{"formula": "Zr3C2", "sg": "P-3m1", "case": "-0.75% biaxial strain in the (11-20) plane", "xc": "PBEsol", "calculated bandgap [eV]": 0.0}
{"formula": "ZrP", "sg": "R3m", "xc": "HSE06", "cell volume per atom [Å³/atom]": 18, "experiment": "ZrP (Fm-3m): volume = 18.30 Å³/atom (diffraction)"}
{"formula": "NiCo5", "sg": "P2/m", "case": "on the lattice of NiCu5", "xc": "r²SCAN", "mean NN distance [Å]": 2.503, "mean bond length between the Co site and its 12 nearest neighbours [Å]": 2.513}
{"formula": "Y2Pt2Sn", "sg": "#71", "xc": "r²SCAN", "min. optical phonon freq. at Γ (imag. as negative) [cm⁻¹]": 73.29, "dimensionless electron–phonon coupling λ_el-ph": 0.432, "mean free path l_e of conduction electrons at 300 K [nm]": 5.362}
{"formula": "Na2HgSiS3Se", "sg": "#8", "case": "lattice parameters set to Ag2HgSiS3Se values", "xc": "SevenNet-0 (machine-learned potential)", "min. optical phonon freq. at Γ (imag. as negative) [cm⁻¹]": 12.14}
{"formula": "GaAl4As2N3", "sg": "#5", "xc": "PBEsol", "m_h* (harmonic average over directions) [m_e]": 1.010}
{"formula": "LuNi2Ge2", "sg": "Fmmm", "xc": "SevenNet-0 (machine-learned potential)", "cell volume per atom [Å³/atom]": 16}
{"formula": "Sr3Ca3GeO8", "sg": "C2/m", "xc": "rigid-ion Morse (force field)", "G_H [GPa]": 52.74, "Young's modulus E in the Hill approximation [GPa]": 132.7, "frequency of the highest optical mode at Γ in the computed cell [cm⁻¹]": 658.5, "alloy formation enthalpy from the Fm-3m parent compounds Ca6GeO8 and Sr6GeO8 [meV per atom]": 33.55, "ν_H": 0.258, "polycrystalline P-wave velocity [km/s]": 6.217}
{"formula": "Ni2AuCu3", "sg": "#123", "xc": "optPBE-vdW", "min. optical phonon freq. at Γ (imag. as negative) [cm⁻¹]": 89.20}
{"formula": "GaSnSe3", "sg": "P-31m", "case": "+0.75% biaxial strain in the (0001) plane", "xc": "rVV10", "remark": "without LO-TO splitting", "maximum zone-center phonon frequency (no LO-TO splitting) [cm⁻¹]": 212}
{"formula": "In2SSe2", "sg": "C2/m", "xc": "PBEsol", "cell volume per atom [Å³/atom]": 25}
{"formula": "Ta2WRu3", "sg": "#38", "xc": "HSE06", "calculated bandgap [eV]": 0.0}
{"formula": "CuNb2S5O", "sg": "#1", "xc": "optPBE-vdW", "near-Fermi-level density of states (DOS, window half-width ≈ 0.4 eV) [states/eV per atom]": 0.300, "alloy formation enthalpy from the P-1 parent compounds CuNb2O6 and CuNb2S6 [meV per atom]": 27.59}
{"formula": "TaCoNi", "sg": "#74", "xc": "HSE06", "near-Fermi-level density of states (DOS, window half-width ≈ 0.4 eV) [states/eV per atom]": 0.535, "G_H [GPa]": 113.7, "Young's modulus E in the Hill approximation [GPa]": 297.0, "frequency of the highest optical mode at Γ in the computed cell [cm⁻¹]": 415.8, "ν_H": 0.306, "polycrystalline P-wave velocity [km/s]": 5.537}
{"formula": "InFeF6", "sg": "P-1", "case": "-1% uniaxial strain along [11-20]", "xc": "PBEsol", "net magnetization [μ_B/atom]": 0.0}
{"formula": "Ag3AsSe4", "sg": "#215", "case": "biaxial ε_∥ = -1.6%, (111) plane", "xc": "PBEsol", "remark": "without LO-TO splitting", "maximum zone-center phonon frequency (no LO-TO splitting) [cm⁻¹]": 226}